How well do first-principles methods describe C3H6N4O (P21/c)?

### Volume
| source | value | notes |
|---|---|---|
| r2SCAN+rVV10 | 8.75 Å³/atom | calculated |
| expt. | 9.53 Å³/atom | 292 K, diffraction |